MgSc₃Se (Cmcm, no. 63) was studied in GGA-PBEsol, where its mean atomic volume equals 22.9 A^3/atom. Within GGA-PBEsol, Rb₃SbF₆ (R3, no. 146) (biaxial ε∥ = +2%, (0001) plane) (remark: doubtful) is found to have a hole eff. mass (directional harmonic avg.) of 5.597 m0. Within r2SCAN meta-GGA, InGa₆N₇ (R3m, no. 160) (-0.5% [11̄00] uniaxial strain) is found to have a cell length a of 3.222 Å, a lattice parameter c of 55.77 Å, a D_calc of 6.250 g cm⁻³, a mean nearest-neighbour distance of 1.955 Å, a shortest Ga–X distance (X in the first shell) of 1.921 Å and a distance from gallium to the furthest atom in its first coordination sphere of 1.972 Å. Within vdW-DF-C09, YZnPTe (R3̄m, no. 166) (remark: doubtful: it includes the strain energy of another functional's geometry) is found to have a heat of formation of -0.87 eV atom⁻¹. WTiS₂Se₂ (P6̄m2, no. 187) was studied in DFT-LDA, where its mean atomic volume equals 18.5 A^3/atom. Heusler TiCo₂Sn was studied in GGA-PBEsol, where its magnetization M equals 0.50 Bohr magnetons per atom. Experiment gives it a saturation moment per atom of 0.49 μB. Within HSE06 hybrid DFT, RbAlP (C2/m, no. 12) (+1.6% [010] uniaxial strain) is found to have a calculated bandgap energy of 1.14 eV. Au5Ag4Bi (P3m1) was studied in GGA-PBEsol, where its mean atomic volume equals 20.4 A^3/atom. Within r2SCAN meta-GGA, Sc₂CuC₂ (C2/m, no. 12) (-1% [001] uniaxial strain) is found to have a distance from scandium to the furthest atom in its first coordination sphere of 2.458 Å and an average lateral strain of 0.289 %. hexagonal Mn5Ge3 (P63/mcm) (+1.2% biaxial strain in the (0001) plane) was studied in GGA-PBEsol, where its magnetization M equals 1.57 Bohr magnetons per atom. Experimentally, unstrained Mn5Ge3 (D8_8, P63/mcm) has a saturation moment per atom of 1.56 μB (0 K). Within GGA-PBEsol, MgBi₂O₆ (C2/m, no. 12) is found to have a heat of formation of -1.18 eV atom⁻¹. Sc₄BiSe₃ (Pmmm, no. 47) (-1.2% [010] uniaxial strain) was studied in GGA-PBEsol, where its average DOS within approximately ±0.2 eV of the Fermi level equals 0.542 states/eV per atom, its strain energy equals 1.949 meV atom⁻¹ and its σ_uniaxial (tensile > 0) equals -2.387 GPa. Within GGA-PBEsol, TiAlCu3 (R3m) (R3m order with 50% unlike pairs) is found to have a calculated bandgap energy of 0.00 eV. AuAlTiSe₄ (I4̄, no. 82) was studied in PBEsol+DMFT, where its largest long-lived d-shell local moment in the paramagnetic state equals 0.036 μB and its maximum instantaneous local moment of a d shell equals 1.491 μB. Within DFT-LDA, InGaAsSb (P4/mmm, no. 123) is found to have a mean atomic volume of 22.4 A^3/atom. Zr₂NbMn₂ (Immm, no. 71) was studied in BEEF-vdW, where its average DOS within approximately ±0.2 eV of the Fermi level equals 0.921 states/eV per atom. Within PBEsol+SOC, CoNiAs (P4/nmm, no. 129) is found to have an average DOS within approximately ±0.2 eV of the Fermi level of 0.331 states/eV per atom. Ca₂Pt (Fm3̄m, no. 225) was studied in SevenNet-l3i5 (machine-learned potential), where its single-crystal elastic constant C44 equals 25.10 GPa, its Voigt-Reuss-Hill Poisson ratio ν_VRH equals 0.347, its longitudinal sound velocity vl (polycrystalline) equals 3.436 km s⁻¹, its shear sound speed (polycrystalline) equals 1.664 km s⁻¹ and its Debye temperature ΘD from the average sound velocity equals 180.9 K. Within GGA-PBEsol, InAl₄N₂As₃ (R3m, no. 160) is found to have a mean atomic volume of 18.3 A^3/atom. WGa (I4₁/amd, no. 141) was studied in optB88-vdW, where its average DOS within approximately ±0.4 eV of the Fermi level equals 0.615 states/eV per atom. Ti₂Pd₂GaSb (Ama2, no. 40) (at 2.5 gigapascals) was studied in GGA-PBEsol, where its mean atomic volume equals 17.9 A^3/atom. Within r2SCAN meta-GGA, Mg₂Hg₂BeZn₃S₈ (Pm, no. 6) is found to have a conduction-band effective mass of 0.21 m0. Within HSE06 hybrid DFT, K₂SCl₄Br₂ (I4/mmm, no. 139) is found to have a conduction-band effective mass of 0.49 m0. Within MACE-MPA-0+D3(BJ) (machine-learned potential), Sb₄Ta₂O₁₁ (P1̄, no. 2) (biaxial ε∥ = -1.5%, (001) plane) is found to have a mean atomic volume of 14.2 A^3/atom. Within GGA-PBEsol, Ru₅Ni₂Si₂Ge₂ (P3m1, no. 156) is found to have a cell length a of 4.073 Å, a lattice parameter c of 10.21 Å, a D_calc of 9.329 g cm⁻³ and a mean nearest-neighbour distance of 2.449 Å. Within DFT-LDA, Ge₄Sn₂STe₅ (P3m1, no. 156) is found to have a mean atomic volume of 26.3 A^3/atom. Within r2SCAN+D3(BJ), AgC₄N₃ (Ima2, no. 46) (+1.6% biaxial strain parallel to (010), zero out-of-plane strain) (remark: doubtful) is found to have a hole eff. mass (directional harmonic avg.) of 2.908 m0. Within LDA+SOC, cubic BaTiO3 (Pm-3m) (+4.5% shear strain between [001] and [110]) is found to have a calculated direct band gap of 1.586 eV. As measured, unstrained BaTiO3 (Pm-3m) has a band gap of 3.41 eV (thermal gap from high-temperature equilibrium conductivity (above 600 C), conductivity minimum vs PO2). wurtzite ZnTe (P6₃mc, no. 186) (biaxial ε∥ = +3%, (112̄0) plane) was studied in HSE06 hybrid DFT, where its calculated bandgap energy equals 1.75 eV. When ZnTe (P63mc) is measured, the band gap is 2.3 eV (nanostructure, micro-photoluminescence of single nanowires at room temperature). Within r2SCAN meta-GGA, B2AsP (P-4m2) is found to have a hole eff. mass (directional harmonic avg.) of 0.252 m0, a modulus of rigidity (Hill average) of 154.2 GPa, a VRH Young's modulus of 347.9 GPa, a single-crystal elastic constant C11 of 375.5 GPa and a single-crystal elastic constant C12 of 21.40 GPa. Within WC, BaBi2Nb2O9 (I4/mmm) is found to have a calculated direct band gap of 1.844 eV. Within AM05+SOC, MnNi₂As (P4/mmm, no. 123) is found to have a magnetization M of 0.00 Bohr magnetons per atom.